| formula | space group | system | measured | functional | calculated band gap [eV] |
|---|---|---|---|---|---|
| CaAgPb2 | P4/nmm | - | - | HSE06 hybrid DFT | 0.00 |
| beta-MgMoO4 | C2/m | -0.75% biaxial strain in the (001) plane | MgMoO4 (C2/m): optical gap 4.97 eV (the energy at which the edge's Urbach tails converge, from 100 to 500 K, by optical absorption, on a single crystal) | PBEsol0 | 6.06 |
| ZrCo2P2 | P-3m1 | - | - | PBEsol+DMFT | 0.00 |
| SrNiO3 | P63mc | -1.5% biaxial strain in the (11-20) plane | - | SCAN0 | 4.09 |
| hexagonal CuH (copper(I) hydride) | P6_3mc | - | - | TPSS | 0.74 |
| tetragonal InAuPd | I4mm | -2.25% uniaxial strain along [001] | - | WC | 0.00 |
| TiAlO3 | Pnma | -3% uniaxial strain along [010] | - | GGA-PBEsol | 0.00 |
| tetragonal Al2Pt4MnV | P4mm | +1.5% shear strain between [100] and [001] | - | GGA-PBEsol | 0.00 |
| Ga5InN6 | Pmm2 | - | - | HSE06 hybrid DFT | 2.25 |
| rhombohedral Al6C3N2 | R-3m | - | - | GAM | 0.00 |
| orthorhombic NbTi5 | Amm2 | -3% uniaxial strain along [001], other dimensions held | - | BLYP | 0.00 |
| triclinic ordered Zr0.5Ti0.5Si2 | P-1 | +3% shear strain between [100] and [010] | - | HSE06 hybrid DFT | 0.00 |